HSE06 gives a (010)-oriented slab of CoGePt (thickness ≈ 9 Å, indices referred to the ordered cell, Ni substituted for the outermost Co) a magnetic moment of 0.34 Bohr magnetons per atom.
HSE06 predicts that a (100)-oriented surface of BrCl$_5$Cs$_2$Ge (space group I4mm, tetragonal) (film thickness 3.7 Å) has an average nearest-neighbor distance ⟨d$_{NN}$⟩ of 2.593 Å, a geometric slab thickness excluding atomic radii of 3.271 Å and a shortest interatomic distance of 2.300 Å.
v2-sregTM gives substitutional aluminum in Rh (space group Fm$\bar{3}$m, cubic) (on 1 of 27 sublattice sites) an electronic DOS in a window of about ±0.4 eV centered on the Fermi energy of 1.341 states/eV per atom.
PBEsol predicts that the (100) surface of CaRuAsF (space group P4/nmm) (8.1 Å film) has an electronic DOS in a window of about ±0.2 eV centered on the Fermi energy of 0.404 states/eV per atom.
r2SCAN gives a sulfur-on-oxygen substitution (site 8 of 9) in CaGeO$_3$ wollastonite (on 1 of 18 sublattice sites) a computed max. energy gap near E$_F$ of 4.029 eV and a computed energy separation between the highest filled and lowest empty states of 4.029 eV.
When CdSe (P63mc) is measured, the volume is 28.05 Å³/atom (diffraction). PBEsol predicts that CdSe (space group P4$_2$/mnm, tetragonal) has a cell volume per atom of 29.5 Å³/atom.
MACE-MPA-0 (machine-learned potential) predicts that a cerium-on-lanthanum substitution in CaCu$_3$La$_2$ (space group P4/mmm, tetragonal) (on 1 of 8 sublattice sites) has a substitution energy E$_{sub}$ of 0.27 eV.
r²SCAN+SOC predicts that L12 Cu$_3$Pd (space group Pm$\bar{3}$m, cubic) has an electronic DOS in a window of about ±0.4 eV centered on the Fermi energy of 0.356 states/eV per atom.
Experimentally, MnPS3 (C2/m) has an ordered moment of 4.43 μB (for Mn, by neutron diffraction). r²SCAN+rVV10 predicts that MnPS$_3$ (space group C2/m, monoclinic) has a highest spin moment of any atom of 4.375 μB.
HSE06 gives V substituting for Nb (site 2 of 2) in TaNb2N3 (space group Imm2) (1 in 8) a substitution energy E$_{sub}$ of 0.34 eV.
r²SCAN+D3(BJ) gives Ti2SnS4Te2 (space group Cm) an electronic DOS in a window of about ±0.4 eV centered on the Fermi energy of 0.264 states/eV per atom, a G$_H$ of 18.85 GPa, an E$_{Hill}$ of 46.05 GPa, a frequency of the highest optical mode at Γ in the computed cell of 350.3 cm-1, a Ti$_3$S$_4$Te$_2$–Sn$_3$S$_4$Te$_2$ mixing energy (C2/m endmembers as reference) of 47.23 meV atom⁻¹ and a ν$_{VRH}$ of 0.222.
MACE-MPA-0 (machine-learned potential) predicts that a neutral missing phosphorus atom (site 4 of 6) in GaIn$_5$P$_6$ (space group Cm, monoclinic) (pure-element reservoirs, 36-atom supercell) has an E$_f$ of 2.15 eV.
PBEsol predicts that a (110)-oriented surface of AlCrHfRu (space group F$\bar{4}$3m, cubic) (film thickness 19.8 Å) has an average nearest-neighbor distance ⟨d$_{NN}$⟩ of 2.658 Å, a geometric slab thickness excluding atomic radii of 17.69 Å and a shortest interatomic distance of 2.550 Å.
SevenNet-l3i5 (machine-learned potential) gives a hafnium-on-ytterbium substitution (20-fold site) in Al$_2$CuYb (space group C2/m, monoclinic) (on 1 of 9 sublattice sites) a substitution energy E$_{sub}$ of 0.63 eV.
HSE06 gives a (10$\bar{1}$0)-oriented surface of Ge$_2$PtTi$_6$ (space group P$\bar{6}$2m, hexagonal) (film thickness 6.2 Å) (remark: doubtful: it includes the strain energy of another functional's geometry) a γ$_{surf}$ of 2.28 J m⁻².
r2SCAN gives a (001)-oriented surface of IrO$_4$Sc (space group P2$_1$/c, monoclinic) (film thickness 10.6 Å) an electronic DOS in a window of about ±0.2 eV centered on the Fermi energy of 0.575 states/eV per atom.